Simulation summary

1. tungsten (W): PET-OMAD-S (machine-learned potential) shear modulus (Hill average) 118.9 GPa, Young's modulus (Hill average) 314.4 GPa, elastic constant C11 439.1 GPa, elastic constant C12 222.5 GPa, elastic constant C44 126.5 GPa, Poisson's ratio (Hill average) 0.322 [experiment: shear modulus 158 GPa, Young's modulus 410 GPa (wire), C11 523 GPa (single crystal, 293 K), C12 207 GPa (single crystal), C44 160.72 GPa (bcc, single crystal, 300 K, adiabatic), Poisson's ratio 0.28 (bcc)]
2. rocksalt potassium fluoride: PBEsol shear modulus (Hill average) 18.41 GPa, Young's modulus (Hill average) 46.83 GPa, elastic constant C11 72.74 GPa, elastic constant C12 15.03 GPa, elastic constant C44 13.51 GPa, Poisson's ratio (Hill average) 0.272 [experiment: shear modulus 17 GPa (rocksalt), Young's modulus 41 GPa, C11 64.9 GPa (single crystal, 300 K), C12 14.6 GPa (NaCl structure, single crystal, 298 K, adiabatic, ultrasonic), C44 12.5 GPa (single crystal, 300 K), Poisson's ratio 0.274 (298 K)]